orthorhombic LiZnN [Pnma]; HSE06 hybrid DFT; ΔHf -0.26 eV atom⁻¹ [measured: LiZnN (F-43m): formation enthalpy -137 kJ/mol, or -0.475 eV/atom (powder, high-temperature oxide melt drop solution calorimetry)]
hexagonal ScRhB [P-62m]; GGA-PBE; ΔHf -0.78 eV atom⁻¹
LiSnTa2S4 [R-3m]; r2SCAN+rVV10; ΔHf -1.22 eV atom⁻¹
NaMg(SO4)F [C2/c]; r2SCAN meta-GGA; ΔHf -2.40 eV atom⁻¹